| compound | space group | system | observed | method | computed band gap [eV] |
|---|---|---|---|---|---|
| rhombohedral NbSnPtTe6 | R3 | -2% equibiaxial strain in (0001) | - | HISS | 0.0 |
| monoclinic NaH2I | P21/m | - | - | HSE06+D3(BJ) | 5.4 |
| FeRuCu2O8 | I-4 | on the lattice of FeRuAg2O8 | - | r2SCAN | 0.0 |
| monoclinic C6H2Cl2O4 | P21/c | +1% equibiaxial strain in (001) | - | HSE06+D3 | 2.1 |
| Cd3Hg3S2Te4 | Pm | - | - | LDA | 0.0 |
| monoclinic AgPbBi2Te4 | P2/m | at a pressure of 2 GPa | - | r2SCAN | 0.0 |
| trigonal HfSn3SSe7 | P3m1 | - | - | HSE06+D3 | 1.2 |
| tetragonal YNbO4 | I41/a | at a pressure of 2 GPa | YNbO4 (C2/c) at ambient pressure: optical gap 4.1 eV (absorbance spectrum) | AM05 | 3.8 |
| Y2S2Te | Immm | - | - | TPSSh | 2.6 |
| tetragonal ZrNH | P4/nmm | - | - | B1WC | 0.9 |
| WC-type NbN | - | - | NbN (Fm-3m): band gap 0 eV (a metal, no gap) | HSE12 | 0.0 |
| thiourea (CH4N2S) | Pnma | at a pressure of 4.5 GPa | - | HSE06+D3 | 4.2 |
| cubic RhPdIn2 | Fm-3m | - | - | LDA | 0.0 |
| monoclinic Al2Mo5 | C2/m | - | - | HSE06 | 0.0 |
| trigonal Nb3TeI7 | P3m1 | +1.6% uniaxial deformation along [11-20] | - | HSE06+D3(BJ) | 1.2 |
| beta′-MoO3 | - | at a pressure of 3 GPa | MoO3 (Pnma) at ambient pressure: band gap 2.9 eV (crystalline) | HSE06 | 3.1 |